HSEsol run on (100) Pb2SSe surface [#31], d_slab = 8.6 Å finished: VBM depth below vacuum = 4.94 eV
r2SCAN+rVV10 run on Bi3SbTe6 [#8], 2D sheet, 2L (remark: doubtful) finished: VBM depth below vacuum = 5.08 eV
PBE+D3(BJ) run on 3R-MoSSe, 2D sheet, 1-layer (remark: doubtful) finished: VBM depth below vacuum = 5.24 eV
DFT-PBE run on (010) B3AlP2As2 surface [#8], d_slab = 8.5 Å finished: VBM depth below vacuum = 5.14 eV
DFT-PBE run on Hg2ZnS2Se [P3m1], (11-20) surface, 8.3 Å film finished: VBM depth below vacuum = 5.67 eV
PBE0@PBE run on Bi2Sb2SeS5, 2D sheet (remark: doubtful) finished: VBM depth below vacuum = 6.74 eV
HSE06@PBE run on (110) cubic boron nitride surface, d_slab = 10.3 Å finished: VBM depth below vacuum = 7.56 eV
DFT-r2SCAN run on Al2PSb [P3m1], (11-20) surface, 6.1 Å film finished: VBM depth below vacuum = 5.34 eV
DFT-PBE run on (010) Zn3MgO4 surface [#8], d_slab = 4.9 Å finished: VBM depth below vacuum = 5.83 eV
TPSS run on BiS2 [C2/m], (001) surface, 13.2 Å film finished: VBM depth below vacuum = 4.91 eV
DFT-PBE run on wurtzite InP [P63mc], (10-10) surface, 10.9 Å film finished: VBM depth below vacuum = 5.16 eV; vs observed: InP (F-43m): ionisation energy 5.75 eV
DFT-PBE run on (110) zinc-blende ZnSe surface [#216], d_slab = 8.1 Å finished: VBM depth below vacuum = 5.73 eV; vs observed: ionisation energy 6.82 eV ((110) face)